{"compound": "GeSi3", "space_group": "Pmm2", "method": "DFT (r2SCAN)", "harmonic mean of the directional hole effective masses [m0]": 0.191}
{"compound": "Li1 N3 Si2", "space_group": "Cmc2_1", "method": "revPBE", "remark": "doubtful: it includes the strain energy of another functional's geometry", "formation energy [eV/atom]": -1.02}
{"compound": "L12 AuAg3", "space_group": "Pm-3m", "method": "AM05", "D(E) averaged from about 0.2 eV below to about 0.2 eV above EF [states/eV per atom]": 0.262}
{"compound": "Hf1 S2 Se2 Zr1", "space_group": "Cm", "system": "+2.25% axial strain along [001] at fixed cross-section", "method": "PBE+D3(BJ)", "electron band mass [m0]": 0.51}
{"compound": "Cd1 Mg3 O4", "space_group": "Pm-3m", "method": "MACE-MPA-0 (machine-learned potential)", "polycrystalline longitudinal sound velocity [km/s]": 7.211, "isotropic aggregate VS [km/s]": 4.075, "Debye characteristic temperature from elastic data [K]": 607.6}
{"compound": "Ge1 Pt2 Si1", "space_group": "Pmc2_1", "system": "+3% (001) biaxial strain, out-of-plane dimension fixed", "method": "DFT (r2SCAN)", "average nearest-neighbour interatomic distance [Å]": 2.439, "min. Pt–1NN distance [Å]": 2.382, "maximum first-shell bond length around platinum [Å]": 3.086}
{"compound": "Al2 Mg1 O6 Zr1", "space_group": "P4/mmm", "method": "PET-OMat-S+D3(BJ) (machine-learned potential)", "cell volume per atom [Å^3/atom]": 9.6}
{"compound": "S1 Se1 W1", "space_group": "P3m1", "method": "GFN1-xTB (tight binding)", "cell volume per atom [Å^3/atom]": 17.9}
{"compound": "Bi2 Se1 Te2", "system": "ultrathin sheet, biaxial strain ε∥ = +0.8%", "method": "PBE0@PBE", "theoretical minimum direct energy gap [eV]": 2.224}
{"compound": "beta-trisilicon tetranitride", "space_group": "P6_3/m", "system": "(11-20) plane strained biaxially by +0.75%", "method": "GFN1-xTB (tight binding)", "harmonic mean of the directional hole effective masses [m0]": 1.696, "E_strained − E_unstrained [meV atom⁻¹]": 1.367, "average in-plane stress (σxx + σyy)/2 (tensile > 0) [GPa]": 2.558}
{"compound": "Au1 Sb1 Sn2", "space_group": "P-3m1", "method": "r2SCAN+rVV10", "remark": "doubtful: it includes the strain energy of another functional's geometry", "formation energy [eV/atom]": 0.01}
{"compound": "cubic strontium hafnium oxide", "space_group": "Pm-3m", "method": "WC", "bulk elastic modulus [GPa]": 172}
{"compound": "C4 Nb2 Ta1 V1", "space_group": "R3m", "system": "+1.5% axial strain along [0001] at fixed cross-section", "method": "DFT (r2SCAN)", "D(E) averaged from about 0.2 eV below to about 0.2 eV above EF [states/eV per atom]": 0.395}
{"compound": "As4 La1 Mn4 Rb1", "space_group": "C2/m", "system": "shear strain of +2.25% between the [010] and [001] directions", "method": "DFT (PBE)", "maximum local spin moment [μ_B]": 3.445, "E_strained − E_unstrained [meV atom⁻¹]": 1.137, "shear stress τ [GPa]": 0.759}
{"compound": "Mn1 Ni1", "space_group": "Amm2", "system": "+2% uniaxial deformation along [010]", "method": "optB88-vdW", "cell volume per atom [Å^3/atom]": 11.3, "measured": "unstrained Mn1 Ni1 (P4/mmm): volume = 11.89 Å³/atom (diffraction)"}
{"compound": "L12 Fe3Ni", "method": "RPBE", "D(E) averaged from about 0.2 eV below to about 0.2 eV above EF [states/eV per atom]": 1.174, "near-EF spin polarization [%]": -63.62, "maximum local spin moment [μ_B]": 2.607}
{"compound": "Ga4 S2 Se1 Te1", "space_group": "P3m1", "system": "(0001) plane strained biaxially by -3.6%", "method": "PBE+D3(BJ)", "lowest zone-centre optic mode frequency (negative when imaginary) [cm⁻¹]": 21.47}
{"compound": "MgPt3N3F3", "space_group": "Pm", "system": "-2% biaxial strain in the (001) plane", "method": "DFT (PBE)", "cell volume per atom [Å^3/atom]": 13.5}
{"compound": "AlSc6InN8", "space_group": "C2/m", "method": "SevenNet-0 (machine-learned potential)", "remark": "without LO-TO splitting", "top zone-centre optical mode [cm⁻¹]": 613}
{"compound": "alpha-nickel sulphide", "system": "(0001) plane strained biaxially by +2.4%", "method": "PET-OMat-S (machine-learned potential)", "remark": "without LO-TO splitting", "top zone-centre optical mode [cm⁻¹]": 266, "measured": "unstrained NiS (R3m): highest zone-centre phonon = 370 cm⁻¹ (Raman)"}
{"compound": "Pb3 S4 Sn1", "space_group": "P4/mmm", "system": "(110) plane strained biaxially by +2.4%", "method": "LAK", "theoretical minimum direct energy gap [eV]": 0.709}
{"compound": "Co5 Fe6 Ni1", "space_group": "Pmmm", "system": "shear strain of +1.5% between the [010] and [100] directions", "method": "MEAM (force field)", "E_strained − E_unstrained [meV atom⁻¹]": 1.263, "shear stress τ [GPa]": 2.319}
{"compound": "S3 Se5 Sn4", "space_group": "Cm", "system": "ordered, space group Cm, 33% unlike pairs", "method": "PBE+D3(BJ)", "formation energy [eV/atom]": -0.43}
{"compound": "Cd7 Se8 Zn1", "space_group": "P3m1", "method": "DFT (PBEsol)", "formation energy [eV/atom]": -0.56}
{"compound": "rutile-type ZrO2", "space_group": "P42/mnm", "method": "DFT-LDA", "cell volume per atom [Å^3/atom]": 12.3, "measured": "ZrO2 (P21/c): volume = 11.73 Å³/atom (298 K, diffraction)"}
{"compound": "Hg1 Mg2 O4 Zn1", "space_group": "Imm2", "method": "MACE-MPA-0 (machine-learned potential)", "bulk elastic modulus [GPa]": 122}
{"compound": "Co1 Mo1 Ti2", "space_group": "P4/mmm", "method": "EAM (force field)", "remark": "without LO-TO splitting", "top zone-centre optical mode [cm⁻¹]": 258}
{"compound": "Ca1 Cu5", "space_group": "P6/mmm", "system": "(0001) plane strained biaxially by +1.5%", "method": "DFT (r2SCAN)", "remark": "doubtful", "E_strained − E_unstrained [meV atom⁻¹]": 1.868}
{"compound": "Al2 As5 B2 In4 Sb3", "space_group": "Amm2", "system": "shear strain of +2.25% between the [100] and [010] directions", "method": "MACE-MPA-0 (machine-learned potential)", "E_strained − E_unstrained [meV atom⁻¹]": 0.549, "shear stress τ [GPa]": 0.300}
{"compound": "C5 Si3 Ti2", "space_group": "P3m1", "system": "-1% uniaxial deformation along [0001]", "method": "DFT (PBEsol)", "remark": "doubtful", "electron band mass [m0]": 0.89}
{"compound": "Zr2Br3Cl5", "space_group": "P1", "system": "+2% biaxial strain in the (001) plane", "method": "PET-MAD-S 1.6+D3(BJ) (machine-learned potential)", "E_strained − E_unstrained [meV atom⁻¹]": 1.882, "average in-plane stress (σxx + σyy)/2 (tensile > 0) [GPa]": 0.486}
{"compound": "anatase TiO2", "space_group": "I41/amd", "system": "+3% biaxial strain in the (001) plane", "method": "LDA (VWN)", "theoretical minimum direct energy gap [eV]": 2.233, "measured": "unstrained TiO2 (anatase, I41/amd): smallest direct gap = 3.5 eV"}